Calculated properties

* YTiF<sub>6</sub> (Fm-3m, cubic), +0.5% biaxial strain in the (110) plane: PET-OMat-S (machine-learned potential) atomic volume 18.2 Å³ per atom
* rock-salt gallium monophosphide: GGA-PBEsol atomic volume 16.5 Å³ per atom; vs experiment: GaP (F-43m): volume = 20.24 Å³/atom (diffraction)